Crystal  Space group  Case  measured  Functional  Remark  Result
CdHg2SeTe2  P3m1  -  -  DFT-PBE  -  G_Hill 12.58 GPa; E_Hill 33.80 GPa; C11 56.48 GPa; C12 27.46 GPa; C13 23.88 GPa; C33 61.14 GPa
Ti2S3Te  P3m1  -  -  PBE+D3(BJ)  -  crystallographic density Dx 4.426 g/cc; ⟨dNN⟩ 2.481 angstrom; cell length a 3.364 angstrom; c 12.23 angstrom; ⟨d⟩ from the Ti site to its 6 NNs 2.520 angstrom
Ni-Pd-In compound Ni2PdIn3  #65  (001) in-plane biaxial strain of +3%  -  DFT-r2SCAN  -  largest Pd–ligand distance in the first coordination shell 2.787 angstrom; strain perpendicular to the (001) plane -1.960 %
SnF4  I4/mmm  at 2 GPa  -  PBE+D3(BJ)  doubtful  mh* (harmonic average over directions) 3.130 m_0
Ge5C3  #38  under 15 GPa pressure  -  DFT-PBE  -  crystallographic density Dx 6.237 g/cc; ⟨dNN⟩ 1.897 angstrom; min. Ge–1NN distance 1.905 angstrom; largest Ge–ligand distance in the first coordination shell 2.196 angstrom; volumetric strain -13.20 %
alpha-cesium lead triiodide  -  -  -  DFT-PBE  -  calculated minimum direct energy gap 1.281 eV
Ba-Hg compound BaHg  #221  (001) in-plane biaxial strain of -1%  -  PET-OMat-S (machine-learned potential)  -  ΔE vs. the undeformed cell 1.076 meV/atom; average in-plane normal stress (+ tensile, − compressive) -0.462 GPa
rubidium potassium niobium oxide RbKNb2O6  #123  [001] axis strained by +1.6%, remaining dimensions unchanged  -  DFT-PBEsol  -  ΔE vs. the undeformed cell 3.974 meV/atom; σ_uniaxial (tensile > 0) 5.980 GPa
HfSnSe4  P-4m2  -  -  PW91  -  enthalpy of formation -0.6 eV atom⁻¹
nickel aluminum silicide Ni4AlSi  #187  -  -  DFT-PBE  -  cell length a 3.976 angstrom; c 4.975 angstrom; crystallographic density Dx 7.066 g/cc; ⟨dNN⟩ 2.350 angstrom
PbCd2SSe2  #164  (0001) in-plane biaxial strain of +3.6%  -  PBE0@PBE  -  calculated energy band gap 1.4 eV
Cd6ZnSTe6  #8  (100) in-plane biaxial strain of +1%  -  DFT-PBE  -  electron effective mass 0.07 m_0
Ga2SiO5  #58  (010) in-plane biaxial strain of -0.5%  -  SevenNet-l3i5+D3(BJ) (machine-learned potential)  -  ΔE vs. the undeformed cell 0.443 meV/atom; average in-plane normal stress (+ tensile, − compressive) -1.206 GPa
rocksalt niobium monocarbide  #225  -  volume = 11.16 Å³/atom (diffraction)  DFT-PBE  -  cell volume per atom 11 Å³ per atom
AuGaSSe  P-6m2  -  -  r²SCAN+D3(BJ)  -  mean density of states in a window of roughly ±0.2 eV centred on EF 0.332 states/eV per atom
hafnium molybdenum selenide HfMoSe5  #107  under 3 GPa pressure  -  revPBE  -  mean density of states in a window of roughly ±0.2 eV centred on EF 0.603 states/eV per atom
Zn5S4Te  #119  (001) in-plane biaxial strain of +1%  -  DFT-PBEsol  -  cell length a 3.943 angstrom; c 26.98 angstrom; crystallographic density Dx 4.613 g/cc; ⟨dNN⟩ 2.369 angstrom; min. Te–1NN distance 2.571 angstrom; largest Te–ligand distance in the first coordination shell 2.571 angstrom
Mn-Pt-Ni compound MnPtNi6  #225  -  -  PET-OMat-S (machine-learned potential)  -  bulk modulus B0 199 GPa
zirconium titanium niobium nitride ZrTi4Nb3N8  #160  -  -  DFT-PBEsol  -  calculated energy band gap 0.0 eV
Mg-Co-Ag compound Mg2CoAg  #123  -  -  PET-OMat-S (machine-learned potential)  -  C44 54.60 GPa; VRH Poisson's ratio 0.302; longitudinal wave velocity of the polycrystalline aggregate 4.660 km/s; polycrystalline transverse sound velocity 2.484 km/s; Debye temperature (elastic) 327.3 K
Al  Fm-3m  +2% uniaxial strain along [111]  -  revPBE  -  mean density of states in a window of roughly ±0.2 eV centred on EF 0.389 states/eV per atom; mean Fermi velocity ⟨vF⟩ 15.20 10⁵ m/s
Ba2SnSi2O8  P4bm  -  -  MACE-MPA-0 (machine-learned potential)  -  lowest optical phonon frequency at Γ (imaginary shown as negative) 13.77 cm-1
ScGaN2  P3m1  -  -  PET-OMAD-S+D3(BJ) (machine-learned potential)  -  enthalpy of formation -1.2 eV atom⁻¹
lead cadmium selenide PbCdSe2  #166  under 1 GPa pressure  -  DFT-r2SCAN  -  electron effective mass 0.20 m_0
Ge3Se2O4  C2  -  -  WC  -  cell volume per atom 19 Å³ per atom
Ge2Si3  Cm  at 1 GPa  -  GFN1-xTB (tight binding)  -  calculated minimum direct energy gap 0.674 eV
Sn3GeSi2N8  #6  -  -  DFT (LDA)  doubtful: it includes the strain energy of another functional's geometry  enthalpy of formation -0.5 eV atom⁻¹
yttrium palladium silicide YPd2Si2  #139  -  -  DFT-PBE  -  mean density of states in a window of roughly ±0.2 eV centred on EF 0.481 states/eV per atom
beta-sodium disulfide  -  under 4 GPa pressure  NaS (R-3m) at ambient pressure: volume = 26.23 Å³/atom (diffraction)  DFT-PBE  -  cell volume per atom 20 Å³ per atom
Hf2GeSiO8  #82  (110) in-plane biaxial strain of -3%  -  DFT-PBE  -  cell volume per atom 10 Å³ per atom
InGa2AlP4  Cm  +3% shear strain between [010] and [001]  -  DFT-PBEsol  -  calculated energy band gap 1.0 eV
hexagonal lanthanum(III) chloride  -  (0001) in-plane biaxial strain of +1.2%  unstrained LaCl3 (hexagonal, P63/m): electronic permittivity = 3.71 (single crystal, along c, IR reststrahlen reflection fit), refractive index = 1.9  DFT-PBE  -  lowest optical phonon frequency at Γ (imaginary shown as negative) 76.58 cm-1; ⟨ε∞⟩ 3.696; directionally averaged long-wavelength refractive index 1.923; optical anisotropy Δn (ne − no) 0.100